1. AuF4 (P2_1/c): r²SCAN+rVV10 volume 13.1 Å³ per atom
2. Pb2TiO5 (Pbam): r²SCAN+rVV10 volume 14.1 Å³ per atom
3. RbBaNbO4 (P4/nmm): DFT-r2SCAN volume 16.4 Å³ per atom
4. Cr4B (Pmmm): DFT-r2SCAN volume 11.2 Å³ per atom
5. TiGeRuO6 (P2_1): DFT-r2SCAN volume 10.1 Å³ per atom
6. Fe3MoO6 (R-3): r²SCAN+U volume 11.2 Å³ per atom
7. VNiSi2 (I4/mmm): DFT-r2SCAN volume 11.9 Å³ per atom
8. Ge5Te3 (Cmcm): r²SCAN+rVV10 volume 28.4 Å³ per atom
9. NiSi (C2/m): DFT-r2SCAN volume 11.8 Å³ per atom; vs experiment: NiSi (Pnma): volume = 12.09 Å³/atom (diffraction)
10. Rb2CdOF2 (Immm): DFT-r2SCAN volume 20.1 Å³ per atom
11. TaPtCu (Pnma): DFT-r2SCAN volume 14.9 Å³ per atom
12. Hg2Cd3Se5 (I-4m2): r²SCAN+rVV10 volume 28.6 Å³ per atom
13. CrMoF7 (Cmcm): r²SCAN+U+rVV10 volume 14.5 Å³ per atom
14. Lu2RuO5 (Cm): DFT-r2SCAN volume 12.1 Å³ per atom
15. La2SiOSe4 (P2_1), without spin polarization: r²SCAN+rVV10 volume 24.1 Å³ per atom
16. Y2Pt5Bi (P-3m1): DFT-r2SCAN volume 20.4 Å³ per atom
17. BiPtO4 (P2/c): r²SCAN+rVV10 volume 12.6 Å³ per atom
18. Ta7BiP (C2/m): r²SCAN+rVV10 volume 18.8 Å³ per atom
19. Co3Au (P3): DFT-r2SCAN volume 12.7 Å³ per atom
20. NdBiPtO6 (P321), without spin polarization: r²SCAN+rVV10 volume 13.7 Å³ per atom
21. SrSn2Se5 (C2/m): DFT-r2SCAN volume 29.0 Å³ per atom
22. TaFe2As3 (P63/mcm): r²SCAN+rVV10 volume 16.3 Å³ per atom
23. TiRuTeO7 (P2_1): r²SCAN+rVV10 volume 10.8 Å³ per atom
24. AlOsO4 (C2/m): DFT-r2SCAN volume 9.8 Å³ per atom
25. lithium tetrachloroaluminate (I-4): DFT-r2SCAN volume 26.9 Å³ per atom; vs experiment: LiAlCl4 (P21/c): volume = 24.63 Å³/atom (diffraction)
26. CaSi2Sb (C2/m): DFT-r2SCAN volume 25.9 Å³ per atom
27. SiS3 (P2_1/c): r²SCAN+rVV10 volume 23.8 Å³ per atom
28. Mo9Si (C2/m): DFT-r2SCAN volume 15.3 Å³ per atom
29. Te2S5 (P42/nmc): r²SCAN+rVV10 volume 23.1 Å³ per atom
30. Zr3N2 (R-3c): DFT-r2SCAN volume 14.5 Å³ per atom
31. Sc(AsF6)F2 (P2_12_12_1): r²SCAN+rVV10 volume 13.9 Å³ per atom
32. BeVS3 (C222_1): r²SCAN+rVV10 volume 18.8 Å³ per atom